| Crystal | Symmetry | System | Theory | Remark | Result | experiment |
|---|---|---|---|---|---|---|
| Ba3Li8N12Si4Sr3 | P2, no. 3 | - | DD-r2SCANH with spin-orbit coupling | - | calculated band gap 3.54 eV | - |
| Na3PtO4 | P2/c | (10-1) surface | DFT-r2SCAN | - | surface energy 0.85 J/m² | - |
| Cs3CuS4Si2Te2 | C2/c, no. 15 | - | r2SCAN+rVV10 | - | bulk modulus 17 GPa | - |
| Sr3SnS | Pnma | (001) surface | r2SCAN+rVV10 | - | surface energy 0.65 J/m² | - |
| Ca3CsO | P4mm, no. 99 | - | DFT-PBEsol | - | volume 42.1 Å³ per atom | - |
| ILa24OTe45(001) surface | Cm, no. 8 | - | DFT-r2SCAN | on the OTe10I side of (001), N next to La, H to La and O | barrier to splitting adsorbed NH3 in r2SCAN 0.53 eV; transition-state energy for splitting NH3 in r2SCAN -0.56 eV | - |
| Re4S5Te3 | R3m, no. 160 | - | r2SCAN+rVV10 | - | density 8.76 g/cm³; energy above competing phases 38 meV/atom; cohesive energy 4.95 eV/atom | - |
| BiH2LiO4 | Pm, no. 6 | - | r2SCAN+D4 | - | bulk modulus 62 GPa | - |
| C2H6ON2 | P21/c, no. 14 | - | r2SCAN+rVV10 | - | volume 7.7 Å³ per atom | volume = 8.20 Å³/atom (100 K, diffraction) |
| Co8Pt16BP3 | P4/mmm | (001) surface, slab: large | DFT-r2SCAN | - | adsorption energy of H2O by r2SCAN -0.47 eV | - |
| Ca2Ag5Bi5Ge5(OH)Se16F | P21/m | (001) surface | r2SCAN+rVV10 | - | ionization energy 2.30 eV | - |
| Sc7Al9O24 | Cm | - | DFT-r2SCAN | - | shear modulus 126 GPa; Young's modulus 318 GPa | - |
| AlGeRe | I4mm, no. 107 | - | DFT-r2SCAN | - | density 11.12 g/cm³; energy above competing phases -23 meV/atom; cohesive energy 5.27 eV/atom | - |
| CoZn2 | P-3m1, no. 164 | - | DFT-r2SCAN | - | bulk modulus 122 GPa | - |
| Co3MoTi4 | P4/mmm, no. 123 | - | DFT-r2SCAN | - | density 6.90 g/cm³; energy above competing phases 30 meV/atom; cohesive energy 5.12 eV/atom; states at Fermi level 0.66 per eV per atom | - |
| As6HgSi3Zn2 | C2, no. 5 | - | DD-RSH-CAM with spin-orbit coupling | - | calculated band gap 1.55 eV | - |
| NaCuAl2Si | I4/mmm | - | DFT-r2SCAN | - | magnetic moment 0.00 μB per atom | - |
| Mn11RhSe12 | C2/m, no. 12 | - | r2SCANh | - | formation energy -0.99 eV per atom | - |
| Ba2RuN4 | Pnma | - | r2SCAN+rVV10 | - | bulk modulus 72 GPa | - |
| CuMgSe4O10 | P-1 | - | r2SCAN+U+rVV10 | - | largest atomic moment 0.68 μB; magnetisation 0.00 T; lead of parallel spins over the best other order -2 meV per magnetic atom | - |
| AcBN2 | R-3c, no. 167 | - | r2SCAN+rVV10 | - | magnetic moment 0.00 μB per atom | - |
| Al2Ir3Li2Os3Sn3Ta5 | C2, no. 5 | - | DFT-r2SCAN | - | bulk modulus 203 GPa | - |
| Al12Ba3S20 | Pm, no. 6 | - | DFT-r2SCAN | - | density 2.81 g/cm³; energy above competing phases 31 meV/atom; cohesive energy 4.58 eV/atom | - |
| B-O5V2 | C2/c, no. 15 | element: O | r2SCAN+U | - | energy of a vacancy of O in a face 1.65 eV | - |